ScTaO4 in Pc, +1% biaxial strain in the (010) plane by PBEsol → total energy per atom referenced to zero strain 1.592 meV atom⁻¹, mean biaxial stress (tension positive) 2.504 GPa
La2WO6 in Ccce by r²SCAN (remark: doubtful) → electron effective mass m* 2.31 m0
LiMnO2 in P2/c, at 6 GPa by PBE → magnetization M 0.00 μ_B/atom
monoclinic zirconia by HSE06 → calculated band gap E_g 5.22 eV; vs observed: band gap 5.5 eV
HfSnS4 in P-3m1, +2.4% biaxial strain in the (0001) plane by GW (G₀W₀@PBE) → calculated E_g^dir 2.642 eV
aluminum phosphide (AlP) in P6_3mc, in the unit cell of AlAs by PET-OMAD-S (machine-learned potential) → bulk modulus B_0 51 GPa; vs observed: unstrained AlP (F-43m): bulk modulus 95 GPa
niobium pentoxide (Nb2O5) in P2/m, -2% uniaxial deformation along [010] by r²SCAN → directionally averaged hole effective mass (harmonic mean) 1.786 m0, total energy per atom referenced to zero strain 7.170 meV atom⁻¹, σ_uniaxial (tensile > 0) -7.459 GPa
MgSnO2 in P42mc by r²SCAN → formation energy per atom -1.89 eV/atom
Au2In in Amm2, +3% (001) biaxial strain by PBE (remark: doubtful) → total energy per atom referenced to zero strain 5.893 meV atom⁻¹
Sr3ZrHfTiO9 in Amm2, P = 5 GPa by PBEsol → electron effective mass m* 0.60 m0
CaSi6 in Cmcm by PET-OMat-S (machine-learned potential) → arithmetic mean of the Voigt and Reuss shear moduli 40.89 GPa, aggregate Young's modulus Y (VRH) 102.8 GPa, VRH Poisson's ratio 0.258, polycrystalline longitudinal sound velocity 6.876 km/s, aggregate shear-wave velocity V_S 3.930 km/s, Debye temperature from elastic wave velocities 489.9 K
Ga2SeS, sheet by PBE (remark: doubtful) → directionally averaged hole effective mass (harmonic mean) 2.733 m0
Zr2HfO6 in P-3m1, P = 7.5 GPa by MACE-MPA-0 (machine-learned potential) (remark: without LO-TO splitting) → ω_max(Γ) 651 cm^-1
PbNi3SnS2 in R-3m by rSCAN (remark: doubtful: it includes the strain energy of another functional's geometry) → formation energy per atom -0.39 eV/atom
PtCu5 in C2/m by MEAM (force field) → atomic volume 12.5 Å^3/atom
HZO (HfZrO4) in P-4m2, +1% (001) biaxial strain by PBEsol → calculated E_g^dir 4.106 eV
AgSbHf2O6 in R3 by PBE → atomic volume 15.8 Å^3/atom
molybdenum ditelluride (MoTe2), 2D sheet by r²SCAN → E_vac − E_CBM 3.93 eV
RbHg2AsSe in I-4m2 by PBEsol → atomic volume 32.4 Å^3/atom
CdZn6O7 in Imm2 by MACE-MPA-0 (machine-learned potential) → lowest q = 0 optical phonon frequency ν_opt (minus sign if imaginary) 47.07 cm^-1
beta-beryllium oxide, -1% (001) biaxial strain by PBEsol → lowest q = 0 optical phonon frequency ν_opt (minus sign if imaginary) 175.7 cm^-1, relative permittivity ε_r (electronic contribution, averaged over directions) 3.045; vs observed: unstrained BeO (P63mc): electronic permittivity 2.95 (square of refractive index)
6H-zinc sulfide, input structure: variant 2 in space group P63mc by optB88-vdW → atomic volume 20.0 Å^3/atom; vs observed: ZnS (4-layer polytype, P63mc): volume 19.81 Å³/atom (diffraction)
Au4MnWO6 in P-1 by r²SCAN → largest atomic spin magnetic moment 2.910 μB
CaScSi in P4/nmm by r²SCAN → mean density of states in a window of roughly ±0.2 eV centred on E_F 1.092 states/eV per atom